Calculated properties

Crystal	Space group	Theory	ΔH_f [eV atom⁻¹]	experimental value
RaPrCuS3	Pnma	r²SCAN+rVV10	-1.88	-
NbTi₃HfN₅	Cm, no. 8	DFT (r2SCAN)	-1.77	-
GeSi₂	P3̄m1, no. 164	r²SCAN+rVV10	0.01	-
Sn3WO6	P21/m	DFT (r2SCAN)	-1.71	-
GePo	P2₁3, no. 198	r²SCAN+rVV10	0.11	-
CsSbH	C2/m, no. 12	r²SCAN+rVV10	-0.30	-
Lu₄SiAsSe₂	P2/m, no. 10	DFT (r2SCAN)	-1.62	-
InK₆O₃	C2/m, no. 12	r²SCAN+rVV10	-1.05	-
Zn₂Ir	Cmmm, no. 65	r²SCAN+rVV10	-0.22	-
Cs₄Sr₄As₃O₁₂B	R3, no. 146	DFT (r2SCAN)	-2.31	-
Ga₂Rh₃Na	P6/mmm, no. 191	DFT (r2SCAN)	-0.33	-
ReW₅C₆	P6̄2m, no. 189	DFT (r2SCAN)	-0.15	-
MoTiS₄	P3̄m1, no. 164	rev-vdW-DF2	-1.15	-
V₄Ta₂O₉	P3̄c1, no. 165	DFT (r2SCAN)	-2.71	-
TiAl₂MgO₆	R3, no. 146	r²SCAN+U	-3.29	-
GaAlB₂O₆	R3̄, no. 148	hybrid DFT (HSE06)	-2.53	-
RuZrRhTmTe₂	R3m, no. 160	r²SCAN+rVV10	-1.03	-
Hg₅CuCsAs₄Te₄Se₈	I4̄, no. 82	r²SCAN+rVV10	-0.27	-
PtHgTe₂Cl₂	P3̄m1, no. 164	r²SCAN+rVV10	-0.61	-
2H-WSe₂	-	optB86b-vdW	-0.55	formation enthalpy -185.3 kJ/mol (298 K)
Sn₂PbAgPt₂Th₂Tm	P3m1, no. 156	HSEsol	-0.99	-
BaSF	P4/nmm, no. 129	DFT (r2SCAN)	-2.67	-
PbMg₄GeV₂O₁₂	I4̄2d, no. 122	DFT (r2SCAN)	-2.53	-
SnTe4	R-3m	rev-vdW-DF2	-0.08	-
PbPdTi	Fmm2, no. 42	DFT (r2SCAN)	-0.34	-
Ti₃FeCu₃TbO₁₂	R3̄, no. 148	r²SCAN+U	-2.45	-
Mg₃Ge₃Se₄S₂	P3̄m1, no. 164	HSE06+D3	-0.88	-
SnIr₃Fe₂	P3̄m1, no. 164	DFT (r2SCAN)	-0.07	-
Sb₄O₄BrF₃	Pm, no. 6	r²SCAN+rVV10	-1.72	-
BiAgPdMgNaSb	R3m, no. 160	r²SCAN+rVV10	-0.33	-
La₂Pb₄O₇	P1̄, no. 2	hybrid DFT (HSE06)	-2.04	-
CsCdBr3	P63/mmc	r²SCAN+rVV10	-1.50	formation enthalpy -743 kJ/mol (powder, 298.1 K, solution calorimetry)